Formula; Space group; System; Functional; Remark; Result; lab value
rhombohedral GaAl3N4; R3m; at 8 GPa; evGW0@PBEsol; -; computed bandgap 4.26 eV; Al0.75Ga0.25N (alloy, wurtzite, P63mc): band gap = 5.25 eV (film, 300 K, deep-UV photoluminescence)
cubic TiNi4Au; F-43m; -; DFT-r2SCAN; -; lowest optical-branch frequency at the BZ center (negative for an imaginary mode) 114.8 cm^-1; -
hexagonal PtAuGa; P63/mmc; -; TASK; -; D(E) averaged from about 0.2 eV below to about 0.2 eV above EF 0.297 states/eV per atom; -
trigonal Ag2SnF6; P-31m; on the lattice of Na2SnF6; DD-r²SCANH; -; computed Eg^dir 5.308 eV; -
Ta3ZrW2; P4/mmm; +3% uniaxial strain along [001]; EAM (force field); without LO-TO splitting; highest optical phonon frequency at Γ 181 cm^-1; -
tetragonal CoNi2Ga; P4/mmm; -3% uniaxial strain along [001]; MACE-MPA-0 (machine-learned potential); -; V/N 11.5 A^3/atom; -
Mg4LaSi3; P4/mmm; -; DFT-PBEsol; -; "D(E) averaged from about 0.2 eV below to about 0.2 eV above EF 0.304 states/eV per atom; arithmetic mean of the Voigt and Reuss shear moduli 39.96 GPa; polycrystalline Young's modulus (Hill) 99.30 GPa; single-crystal elastic constant C11 127.5 GPa; single-crystal elastic constant C12 25.97 GPa; single-crystal elastic constant C13 39.66 GPa"; -
TiPt2Se4Te2; P-3m1; -; r²SCAN+rVV10; -; V/N 23.1 A^3/atom; -
V2Sn; I4/mmm; at 3 GPa; DFT-HSE06; -; lowest optical-branch frequency at the BZ center (negative for an imaginary mode) 187.8 cm^-1; -
tetragonal BaCaLa2Au; P4/mmm; -; optB88-vdW; without LO-TO splitting; highest optical phonon frequency at Γ 234 cm^-1; -
orthorhombic La2Pd3; Immm; -; BEEF-vdW; -; V/N 23.5 A^3/atom; -
cubic VCu3; Pm-3m; on the lattice of VIr3; DFT-PBEsol; -; lowest optical-branch frequency at the BZ center (negative for an imaginary mode) 132.7 cm^-1; -
tetragonal Mg2ZrLi; P4/mmm; on the lattice of Mg2ZrCu; DFT-r2SCAN; -; "basal-plane ρλ 7.992 10⁻¹⁶ Ω m²; product of resistivity and electron mean free path along the c direction 16.32 10⁻¹⁶ Ω m²"; -
triclinic NbIO4F2; P1; -; DFT (LDA); doubtful: it includes the strain energy of another functional's geometry; formation energy from the elements -2.00 eV per atom; -
tetragonal Y2SbSe; P4/mmm; -; DFT-HSE06; -; formation energy from the elements -1.70 eV per atom; -
rhombohedral Hg5SeTe4; R3m; -; PET-OMat-S (machine-learned potential); -; "arithmetic mean of the Voigt and Reuss shear moduli 14.02 GPa; polycrystalline Young's modulus (Hill) 36.78 GPa; single-crystal elastic constant C11 54.76 GPa; single-crystal elastic constant C12 21.55 GPa; single-crystal elastic constant C13 19.93 GPa; single-crystal elastic constant C33 60.65 GPa"; -
Zr3MoSi2Ge2; Pmm2; -; PET-OMAD-S (machine-learned potential); -; V/N 17.4 A^3/atom; -
tetragonal BaSr5Mg2Ag4; I4/mmm; -; DFT-r2SCAN; -; D(E) averaged from about 0.4 eV below to about 0.4 eV above EF 0.769 states/eV per atom; -
cubic CuO; F-43m; +2.4% uniaxial strain along [110], other dimensions held; DFT (LDA); -; "D(E) averaged from about 0.2 eV below to about 0.2 eV above EF 1.142 states/eV per atom; mean Fermi speed 2.859 10⁵ m/s; strain energy per atom 3.835 meV/atom; uniaxial stress σ (positive in tension) 5.205 GPa"; -
tetragonal Sc4In2O; I4/mmm; -; MACE-MPA-0 (machine-learned potential); -; "single-crystal elastic constant C44 7.08 GPa; Hill-averaged Poisson ratio 0.343; longitudinal sound speed in the polycrystalline material 4.399 km s⁻¹; transverse acoustic velocity vT in polycrystalline form 2.153 km s⁻¹; θD from elastic constants 263.3 K"; -
monoclinic Mg3ZnSe4; Cm; -; DFT (LDA); -; electron band mass 0.15 mₑ; -
NaLi2BiBr6; R-3; +1.5% biaxial strain in the (0001) plane; DFT-r2SCAN; -; computed Eg^dir 3.866 eV; -
tetragonal Mo2Ru; I4/mmm; on the lattice of Ta2Ru; DFT-r2SCAN; -; "mean distance to the closest neighbouring atom 2.738 Å; ⟨d⟩ from the Mo site to its 14 NNs 2.958 Å"; -
NbGaN2; P3m1; -; DFT-PBEsol; doubtful; formation energy from the elements -0.52 eV per atom; -
monoclinic Au4CuIn; C2/m; -; r²SCAN+SOC; -; formation energy from the elements -0.08 eV per atom; -
orthorhombic TaNb2Mo3; Amm2; -; r²SCAN+SOC; -; computed bandgap 0.00 eV; -
tetragonal PdNiGe; P4/nmm; +0.5% uniaxial strain along [110]; DFT-r2SCAN; -; "D(E) averaged from about 0.2 eV below to about 0.2 eV above EF 0.162 states/eV per atom; strain energy per atom 0.208 meV/atom; uniaxial stress σ (positive in tension) 0.988 GPa"; -
K2NiF4-type Rb2ZnF4; I4/mmm; -; DFT-PBEsol; -; V/N 16.6 A^3/atom; -
NaTlTe2; P-4m2; -; PBEsol+D3(BJ); -; formation energy from the elements -0.22 eV per atom; -
A15 Nb3Te; -; -; DFT (LDA); -; D(E) averaged from about 0.2 eV below to about 0.2 eV above EF 0.552 states/eV per atom; -
LaScCu2O2Te2; P4mm; -; BLYP+U; -; electron band mass 0.89 mₑ; -
monoclinic Ba2CaNbO6; C2/m; -; DFT (LDA); -; D(E) averaged from about 0.2 eV below to about 0.2 eV above EF 1.012 states/eV per atom; -